GePtS2Se2 (space group Imm2)
functional: GGA-PBEsol
K_0: 50 GPa

Ga4B2N4AsP (space group No. 8)
functional: PET-MAD-S 1.6+D3(BJ) (machine-learned potential)
K_0: 176 GPa

K2InBiI4Br2 (space group No. 1)
functional: PET-OMat-S (machine-learned potential)
K_0: 11 GPa

Ti4As5 (space group No. 87)
functional: GGA-PBEsol
K_0: 99 GPa

delta′-NbN, P = 5 GPa
functional: r²SCAN
K_0: 356 GPa
observed: NbN (hexagonal epsilon-NbN, P63/mmc) at ambient pressure: bulk modulus 373.3 GPa (ceramic, 300 K, ultrasonic interferometry)

BaHfAs2 (space group No. 194)
functional: GGA-PBEsol
K_0: 70 GPa

YAlO3 (space group Imma)
functional: SevenNet-0 (machine-learned potential)
K_0: 182 GPa
observed: YAlO3 (GdFeO3-type perovskite, Pnma): bulk modulus 192 GPa (isothermal, from high-pressure compression)

CsRbSnBrCl3I2 (space group No. 5)
functional: GGA-PBEsol
K_0: 10 GPa

In5B2AsSb6 (space group R3m)
functional: PET-OMAD-S (machine-learned potential)
K_0: 51 GPa

Ti2TaSi2 (space group P4/mbm)
functional: SevenNet-0 (machine-learned potential)
K_0: 163 GPa

HfW3B4 (space group No. 25)
functional: PET-OMAD-S (machine-learned potential)
K_0: 276 GPa

Ga4PAsSb2 (space group Pmm2)
functional: AM05
K_0: 58 GPa